PET-MAD-S 1.6 (machine-learned potential) gives In2GaAl3N6 (space group Cm) an E_form of -0.9 eV per atom.

SCAN predicts that NaLi2Sb (space group Fm-3m) has an E_form of -0.7 eV per atom.

PET-OMat-S (machine-learned potential) gives AlB3Sb4 (space group C2/m, monoclinic) (remark: doubtful: it includes the strain energy of another functional's geometry) an E_form of 0.3 eV per atom.

PET-OMat-S (machine-learned potential) gives intermetallic W2IrCu (space group Pmm2, orthorhombic) an E_form of 0.0 eV per atom.

r²SCAN+D4 gives zinc-blende lithium chloride an E_form of -2.1 eV per atom. Experiment gives LiCl (Fm-3m) a formation enthalpy of -409 kJ/mol, or -2.12 eV/atom (298 K, thermochemical tables).

PET-OMat-S (machine-learned potential) gives Ga2AlP3 (space group P3m1) an E_form of -0.5 eV per atom.

PBE+U predicts that the lithium silver manganese oxide Li5Ag3MnO6 (space group Cc, monoclinic) has an E_form of -1.5 eV per atom.

PBEsol gives the cesium rubidium tin fluoride CsRbSnF6 (space group P3m1, trigonal) an E_form of -2.8 eV per atom.

PET-OMat-S (machine-learned potential) gives the zinc mercury telluride Zn2HgTe3 (space group Imm2, orthorhombic) an E_form of -0.4 eV per atom.

PET-OMat-S (machine-learned potential) gives the iron aluminum hydride Fe3AlH (space group Pm-3m, cubic) an E_form of -0.2 eV per atom.

LDA gives CrNO4 (space group Cmcm) (remark: doubtful: it includes the strain energy of another functional's geometry) an E_form of -1.1 eV per atom.

PBEsol predicts that the copper manganese phosphide CuMnP (space group P4/nmm, tetragonal) (remark: doubtful: it includes the strain energy of another functional's geometry) has an E_form of -0.3 eV per atom.

LAK gives TaNb2VN4 (space group R3m) (remark: doubtful: it includes the strain energy of another functional's geometry) an E_form of -1.0 eV per atom.

r2SCAN predicts that the magnesium bismuth tin oxide MgBi2SnO6 (space group Cm, monoclinic) (remark: doubtful: it includes the strain energy of another functional's geometry) has an E_form of -1.7 eV per atom.

PBEsol+D3 predicts that AuInCl4 (space group C2/m) has an E_form of -0.9 eV per atom.

MACE-MPA-0 (machine-learned potential) predicts that the tantalum niobium nitride TaNb2N3 (space group Cm, monoclinic) has an E_form of -1.1 eV per atom.

PBE predicts that the cesium mercury bromide CsHgBr3 (space group P6_3/mmc, hexagonal) (remark: doubtful: it includes the strain energy of another functional's geometry) has an E_form of -1.1 eV per atom.

PBE gives TaSi2C3 (space group P3m1, trigonal) an E_form of -0.1 eV per atom.

PBE predicts that the hafnium zirconium titanium oxide HfZrTi2O8 (space group I-4, tetragonal) has an E_form of -3.3 eV per atom.

PBE predicts that a two-dimensional crystal of AsP (remark: doubtful: it includes the strain energy of another functional's geometry) has an E_form of 0.1 eV per atom.

LDA predicts that CuScGaC2 (space group P-4m2) has an E_form of 0.6 eV per atom.

PBEsol gives the tantalum molybdenum carbide TaMoC2 (space group P-3m1, trigonal) an E_form of -0.1 eV per atom.

PBEsol predicts that the potassium scandium zirconium oxide KScZr2O6 (space group Amm2, orthorhombic) (remark: doubtful: it includes the strain energy of another functional's geometry) has an E_form of -3.3 eV per atom.

PBE gives PbSiGe2 (space group P-4m2, tetragonal) an E_form of 0.2 eV per atom.